Calculated properties

At the DFT (PBEsol) level, strontium titanium tin oxide (Sr2TiSnO6) (I4/m) shows a formation energy of -2.81 eV atom⁻¹.
According to MACE-MPA-0+D3(BJ) (machine-learned potential), O3-sodium chromium oxide (R-3m) (-2% uniaxial deformation along [1-100]) (remark: not the ground state) has an E_strain of 3.180 meV/atom and an axial stress under uniaxial loading (tensile positive) of -4.800 GPa.
According to rev-vdW-DF2, SnCd3Se2Te2 (P4mm) (+0.8% uniaxial deformation along [110]) has a volume of 26.7 Å^3/atom.
In the lab, unstrained SnO2 (P42/mnm) shows a volume of 11.92 Å³/atom (diffraction). At the PET-MAD-S 1.6 (machine-learned potential) level, tetragonal rutile tin(IV) oxide (biaxially strained by -1.6% in the (001) plane) shows a volume of 11.8 Å^3/atom.
According to DFT (PBEsol), NbTi3O8 (C222) has a maximum site-projected spin moment of 0.030 μ_B.
At the DFT (LDA) level, In3As2Sb (Cm) (Cm ordering, 50% unlike pairs) shows a calculated E_g of 0.00 eV.
According to DFT (PBE), RhCo intermetallic (R-3m) ((0001)-plane biaxial strain: +3%, cell clamped out of plane) has a density of electronic states g(E) within roughly 0.2 eV on either side of the Fermi level of 1.519 states/eV per atom, an avg. Fermi velocity v_F of 3.308 10⁵ m/s, a spin polarization ratio near the Fermi energy of -41.30 %, a maximum site-projected spin moment of 1.967 μ_B, an E_strain of 33.23 meV/atom and a mean biaxial stress (tension positive) of 12.95 GPa.
Experimentally, unstrained AlP (F-43m) has a band gap of 2.45 eV (300 K, indirect absorption edge). According to GW (G₀W₀@PBE), zinc-blende aluminum monophosphide (F-43m) (lattice fixed to that of GaP) has a calculated E_g of 2.28 eV.